Calculated properties

formula, space group, case, method, atomic volume [Å³/atom], measured
Sn3GeSi2N8, Pm, -, PET-MAD-S 1.6 (machine-learned potential), 13.7, -
β-MgCl2, P-3m1, -, PET-MAD-S 1.6+D3(BJ) (machine-learned potential), 22.0, volume = 22.68 Å³/atom (diffraction)
PtCo2Ni, P3m1, -, PW91, 12.4, -
Nb2Cd3P4, P-43m, -, MACE-MPA-0 (machine-learned potential), 22.7, -
K3TeF, Pm-3m, +2.4% biaxial strain in the (001) plane, PBE+D3(BJ), 29.8, -
ordered Cd0.5Hg0.5Se, P-4m2, -, DFT (LDA), 28.3, -
K3Ag3P2, Pmmm, -, SevenNet-0 (machine-learned potential), 36.2, -
sodium nitrite (NaNO2), Imm2, -, MACE-MPA-0+D3(BJ) (machine-learned potential), 13.3, "volume = 13.00 Å³/atom (30 K, diffraction)"